BeCdO2 (No. 31) by DFT-HSE06 → D_calc 6.208 g/cm3, mean NN distance 1.759 angstrom, a 3.015 angstrom, cell parameter along the b axis 6.687 angstrom, lattice parameter c 4.071 angstrom, average distance from the O site to its first coordination shell 1.686 angstrom
Ra3SrO4 (No. 65) by DFT-r2SCAN → D_calc 7.859 g/cm3, mean NN distance 2.750 angstrom, a 7.930 angstrom, cell parameter along the b axis 11.19 angstrom, lattice parameter c 3.953 angstrom, average nearest-neighbor distance at the 6-coordinate O site 2.800 angstrom
CuCN2 (Cmcm) by DFT-PBEsol → D_calc 4.342 g/cm3, mean NN distance 1.455 angstrom, a 3.138 angstrom, cell parameter along the b axis 5.449 angstrom, lattice parameter c 9.265 angstrom, average nearest-neighbor distance at the 6-coordinate Cu site 2.110 angstrom; vs experiment: a = 2.992, b = 6.178, c = 9.4 Å (diffraction, on the paper's own axes)
CsRb3Cu2O4 (No. 38) by DFT-r2SCAN → D_calc 4.095 g/cm3, mean NN distance 2.191 angstrom, a 5.929 angstrom, cell parameter along the b axis 5.937 angstrom, lattice parameter c 13.37 angstrom, average nearest-neighbor distance at the 2-coordinate Cu site 1.719 angstrom
GeS2 (No. 92) by DFT-r2SCAN → D_calc 3.159 g/cm3, mean NN distance 2.209 angstrom, a 5.914 angstrom, lattice parameter c 8.219 angstrom, average nearest-neighbor distance at the 2-coordinate S site 2.231 angstrom; vs experiment: GeS2 (phase not stated): density 2.9 g/cm³
K2ZnGeCl6 (No. 146) by DFT-HSE06 → D_calc 2.086 g/cm3, mean NN distance 2.461 angstrom, a 7.278 angstrom, average nearest-neighbor distance at the 3-coordinate Zn site 2.192 angstrom
ZrV2GaN (No. 63) by DFT-r2SCAN → D_calc 6.844 g/cm3, mean NN distance 2.203 angstrom, a 2.962 angstrom, cell parameter along the b axis 10.27 angstrom, lattice parameter c 8.831 angstrom, average distance between Zr and its 2 nearest neighbours 2.244 angstrom
Co3NiSi8 (No. 221), +1.5% biaxial strain in the (110) plane by DFT-r2SCAN → D_calc 4.979 g/cm3, mean NN distance 2.307 angstrom, min. Co–1NN distance 2.303 angstrom, maximum first-shell bond length around cobalt 2.321 angstrom, εzz (z normal to the (110) plane) -1.291 %